Computed values

Formula & Symmetry & Functional & Result & measured \\
\hline
Mn$_{2}$PdPt intermetallic & Cmmm, #65 & r2SCAN & magnetization M 0.00 μ_B/atom & - \\
As$_2$Au$_4$CuNb & C2/m & the learned potential PET-MAD, at its own relaxed structure and not DFT's & MLIP-relaxed volume 17.72 Å^3/atom; MLFF-predicted E$_{form}$ after MLFF relaxation -0.124 eV per atom; machine-learned force field energy above the hull of competing phases at MLFF-optimised geometries 119 meV per atom & - \\
MgAl2S4 & I-4 & r2SCANh & atomic volume 22.1 Å^3/atom & MgAl2S4 (Pnma): volume 19.10 Å³/atom (diffraction) \\
B$_{2}$O$_{3}$ & I2$_{1}$3, #199 & r2SCAN & shear elastic modulus 1 GPa; Young modulus 1 GPa & B2O3 (amorphous): shear modulus 6.8 GPa (glass, listed for glass transition range), Young's modulus 17.4 GPa (293 K) \\